Simulation summary

Calculations on simple cubic Sb with DFT-r2SCAN yield a volume of 29.2 Å³ per atom. As measured, Sb (Pm-3m) has a volume of 31.55 Å³/atom (diffraction). Calculations on diamond-cubic Ge (space group Fd-3m) with DFT-PBE yield a transverse speed of sound in a polycrystal of 2.974 km/s and an elastic Debye temperature of 339.2 K. Experimentally, it has a transverse speed of sound of 3.2 km/s (cubic) and a Debye temperature of 362 K (value at 0 K). Calculations on lonsdaleite (C) (space group P63/mmc, #194) (at 4 GPa) with DFT (LDA) yield a mean electron effective mass of 0.37 electron masses. As measured, C (diamond, Fd-3m) at ambient pressure has an electron mass of 0.386 m_e (single crystal, conductivity, time-resolved cyclotron resonance). With RPBE, we obtain for HfTa3C4 (space group Pm-3m) (at 2.5 GPa) a volume of 11.6 Å³ per atom. Calculations on W2As3 (space group C2/m, #12) with r²SCAN+rVV10 yield a density of states within about 0.2 eV of the Fermi level of 0.345 states/eV per atom. With r²SCAN+rVV10, we obtain for InScZnO4 (space group R3m, #160) (remark: doubtful: it includes the strain energy of another functional's geometry) a formation energy of -2.50 eV per atom. Calculations on Cu2InGaO4 (space group P-3m1, #164) with DFT-HSE06 yield a calculated band gap of 1.67 eV. With PBE+D3(BJ), we obtain for α-HgI2 (space group P42/nmc) (+1.2% biaxial strain in the (001) plane) a strain normal to the (001) plane of -1.731 %. With SevenNet-l3i5 (machine-learned potential), we obtain for SrMg2Bi2 (space group P-3m1, #164) (with the lattice vectors of CaMg2Bi2) an elastic constant C44 of 18.05 GPa, a Poisson's ratio (Hill average) of 0.352, a longitudinal speed of sound in a polycrystal of 3.324 km/s, a transverse speed of sound in a polycrystal of 1.588 km/s and an elastic Debye temperature of 169.6 K. Calculations on Mg2SnGeN4 (space group Pc) (+1% biaxial strain in the (001) plane) with DFT-PBEsol yield a mean electron effective mass of 0.20 electron masses. With PET-OMat-S (machine-learned potential), we obtain for CaCu5-type YCo5 (+2.25% (0001) biaxial strain, out-of-plane dimension fixed) an energy relative to the unstrained cell of 11.48 meV/atom and a mean in-plane stress, positive in tension of 5.695 GPa. Calculations on ZnF2 (space group Fm-3m, #225) with DFT-PBEsol yield a volume of 10.5 Å³ per atom. Experiment gives ZnF2 (P42/mnm) a volume of 11.56 Å³/atom (293 K, diffraction).